monoclinic ordered BaPt₃Sn₀.₅Ge₀.₅ (C2/m, no. 12), neutral platinum-site vacancy (site 1 of 2), 30 atoms/cell by HSE06 -> density of states within about 0.4 eV of the Fermi level 0.310 states/eV per atom
In2Ga2N3As (P3m1), Ge substituting for As, 1 in 4 by optPBE-vdW -> density of states within about 0.4 eV of the Fermi level 0.103 states/eV per atom
rhombohedral ordered Ag₃In₀.₅Al₀.₅ (R-3, no. 148), neutral indium self-interstitial, 32 atoms/cell by TM -> density of states within about 0.4 eV of the Fermi level 0.279 states/eV per atom
rhombohedral Sn₄Ni₂Pt (R-3m, no. 166), neutral tin-site vacancy (10-fold site), 28 atoms/cell by HSE06 -> density of states within about 0.4 eV of the Fermi level 0.306 states/eV per atom
tetragonal ordered YNi₂Ge₁.₅Si₀.₅ (P-4m2, no. 115) by HSE12s -> density of states within about 0.4 eV of the Fermi level 0.387 states/eV per atom
tetragonal AlGaCu (P4/nmm, no. 129), neutral gallium-site vacancy, 24 atoms/cell by HSE06 -> density of states within about 0.4 eV of the Fermi level 0.291 states/eV per atom
rhombohedral TiZr₆C₇ (R-3m, no. 166) by LDA -> density of states within about 0.4 eV of the Fermi level 0.170 states/eV per atom
triclinic ordered Ge₀.₅SiSn₀.₅C (P1, no. 1) by PBEsol -> density of states within about 0.4 eV of the Fermi level 0.150 states/eV per atom
TaW2S5Se (Cm) by rVV10 -> density of states within about 0.4 eV of the Fermi level 0.401 states/eV per atom, shear modulus (Hill average) 34.77 GPa, Young's modulus (Hill average) 86.41 GPa, Poisson's ratio (Hill average) 0.243
rhombohedral Bi₂RuNaO₆ (R3, no. 146), neutral sodium self-interstitial, 30 atoms/cell by HSE06 -> density of states within about 0.4 eV of the Fermi level 0.335 states/eV per atom
hexagonal SnSc₃N₂ (P6₃/mmc, no. 194), neutral tin self-interstitial, 36 atoms/cell by r2SCAN -> density of states within about 0.4 eV of the Fermi level 0.265 states/eV per atom
CaIr2SiGe (P4/nmm), neutral Ca vacancy, 30-atom cell by r2SCAN -> density of states within about 0.4 eV of the Fermi level 0.383 states/eV per atom
monoclinic Al₃Ag₅ (Cm, no. 8), neutral silver-site vacancy (site 1 of 4), 32 atoms/cell by PBEsol -> density of states within about 0.4 eV of the Fermi level 0.268 states/eV per atom
Sc5Co2Au (Fmmm), neutral Co-on-Au antisite, 32-atom cell by r2SCAN -> density of states within about 0.4 eV of the Fermi level 0.923 states/eV per atom
tetragonal Co₄Y₂Si₃P (P4mm, no. 99), neutral interstitial hydrogen atom, 40 atoms/cell by PBEsol -> density of states within about 0.4 eV of the Fermi level 0.613 states/eV per atom, net spin moment of the cell 2.861 μB, largest spin moment on one atom 0.390 μB
tetragonal Cu₃AgCo₃ (I4mm, no. 107) by OFR2 -> density of states within about 0.4 eV of the Fermi level 0.682 states/eV per atom, spin polarisation near the Fermi level -56.65 %, largest spin moment on one atom 1.758 μB
trigonal Sn₂AuNi₂ (P3m1, no. 156), neutral nickel-on-gold antisite defect, 30 atoms/cell by r2SCAN -> density of states within about 0.4 eV of the Fermi level 0.406 states/eV per atom
hexagonal Al₃RhNb₂ (P6₃/mmc, no. 194), neutral rhodium-site vacancy, 36 atoms/cell by AM05 -> density of states within about 0.4 eV of the Fermi level 0.633 states/eV per atom
tetragonal Mo₂W₄VTa (P-4m2, no. 115) by vdW-DF-cx -> density of states within about 0.4 eV of the Fermi level 0.462 states/eV per atom
triclinic SnAg₂AsSe₄ (P1, no. 1), neutral selenium self-interstitial, 32 atoms/cell by HISS (remark: doubtful: the cells may differ in a second way, such as a distortion that only some of them made, so their differences needn't come from the stated change) -> density of states within about 0.4 eV of the Fermi level 0.154 states/eV per atom
monoclinic Fe₃S₄ (C2/m, no. 12) by BLYP -> density of states within about 0.4 eV of the Fermi level 0.899 states/eV per atom, spin polarisation near the Fermi level -34.19 %, largest spin moment on one atom 1.693 μB [observed: Fe3S4 (Fd-3m): ordered moment = 3 μB (for Fe, 10 K, neutron powder diffraction)]
trigonal Ag₆SrBa₂ (P-31m, no. 162) by HSE06 -> density of states within about 0.4 eV of the Fermi level 0.350 states/eV per atom
VCuAl (P4/nmm), Ta substituting for V, 1 in 8 by r2SCAN -> density of states within about 0.4 eV of the Fermi level 0.533 states/eV per atom
T′-La2CuO4 (I4/mmm), Br substituting for O (4-fold site), 5% Br by optPBE-vdW -> density of states within about 0.4 eV of the Fermi level 0.121 states/eV per atom
tetragonal GaZn₂Pd₄Mg (P4/mmm, no. 123) by PBEsol -> density of states within about 0.4 eV of the Fermi level 0.297 states/eV per atom
rhombohedral ZrHf₂Al₄C₆ (R3m, no. 160), neutral zirconium-on-hafnium antisite defect (site 1 of 2), 52 atoms/cell by mBEEF -> density of states within about 0.4 eV of the Fermi level 0.119 states/eV per atom
Sc2AgSi2 (P4/mbm), neutral Sc-on-Ag antisite, 30-atom cell by r2SCAN -> density of states within about 0.4 eV of the Fermi level 0.457 states/eV per atom
tetragonal Rh₃Si (I4/mcm, no. 140), indium replacing silicon, 1 in every 8 substituted by PBEsol -> density of states within about 0.4 eV of the Fermi level 0.875 states/eV per atom
RuCo3Cu2 (Amm2), neutral Co vacancy (next to 4 Co, 4 Cu and 4 Ru), 36-atom cell by GAM -> density of states within about 0.4 eV of the Fermi level 0.985 states/eV per atom, spin polarisation near the Fermi level -42.20 %, net spin moment of the cell 33.24 μB, largest spin moment on one atom 1.866 μB
triclinic Y₆As₂PS₃ (P-1, no. 2), carbon replacing sulfur (site 2 of 2), 1 in every 9 substituted by HSE06 -> density of states within about 0.4 eV of the Fermi level 0.230 states/eV per atom
tetragonal In₃O₄ (I4₁/amd, no. 141) by rSCAN -> density of states within about 0.4 eV of the Fermi level 0.192 states/eV per atom
orthorhombic Pd₂P (Cmc2₁, no. 36), tellurium replacing phosphorus (9-fold site), doped with 12.5% tellurium by r2SCAN -> density of states within about 0.4 eV of the Fermi level 0.363 states/eV per atom